DFT results

With SevenNet-0 (machine-learned potential), we obtain for MgMnSe2 (I41/amd) a volume per atom of 20.7 Å³ per atom. Calculations on rhombohedral titanium aluminide (#166) with revPBE yield a volume per atom of 17.1 Å³ per atom. Calculations on cubic Ta₂MoOs (#225) with SevenNet-l3i5 (machine-learned potential) yield a volume per atom of 16.5 Å³ per atom. Calculations on orthorhombic DyNiSn (#62) with PBE yield a volume per atom of 20.3 Å³ per atom. Experimentally, it has a volume of 20.26 Å³/atom (diffraction). Calculations on cubic indium(I) sulfide (#224) with PET-OMAD-S (machine-learned potential) yield a volume per atom of 36.7 Å³ per atom. With CHGNet 0.3.0 (machine-learned potential), we obtain for Mg3Sc (Pm-3m) a volume per atom of 23.1 Å³ per atom. Calculations on 2H-tungsten diselenide ((0001) plane strained biaxially by +1%) with GFN1-xTB (tight binding) yield a volume per atom of 19.2 Å³ per atom. Measurements on unstrained WSe2 (P63/mmc) find a volume of 20.26 Å³/atom (diffraction). Calculations on tetragonal ordered Ta₀.₅Nb₀.₅ZrO₄ (#115) with PBEsol yield a volume per atom of 10.7 Å³ per atom. With PBEsol, we obtain for trigonal InBSbAs (#156) a volume per atom of 21.2 Å³ per atom. Calculations on tetragonal MgV₂O₄ (#141) with PBEsol yield a volume per atom of 10.3 Å³ per atom. Measurements on MgV2O4 (Fd-3m) find a volume of 10.66 Å³/atom (diffraction). With PET-MAD-S 1.6 (machine-learned potential), we obtain for cubic Rb₄Ca₃CdCl₁₂ (#229) a volume per atom of 30.3 Å³ per atom. With PET-OMat-S (machine-learned potential), we obtain for hexagonal RbMgF3 (P63/mmc) (+2.4% biaxial strain in the (0001) plane) a volume per atom of 15.2 Å³ per atom. With PBE+U, we obtain for LaCuOS (P4/nmm) a volume per atom of 17.6 Å³ per atom. When it is measured, the volume is 17.00 Å³/atom (diffraction). Calculations on hexagonal La₃AgSiS₇ (#173) with PBE yield a volume per atom of 23.2 Å³ per atom. Experiment gives it a volume of 22.67 Å³/atom (293 K, diffraction). With PET-OMat-S (machine-learned potential), we obtain for Zr2GeSi3 (C2/m) a volume per atom of 17.2 Å³ per atom. With PBEsol, we obtain for FeB-type TiSi (Pnma) (+0.5% uniaxial strain along [010]) a volume per atom of 14.5 Å³ per atom.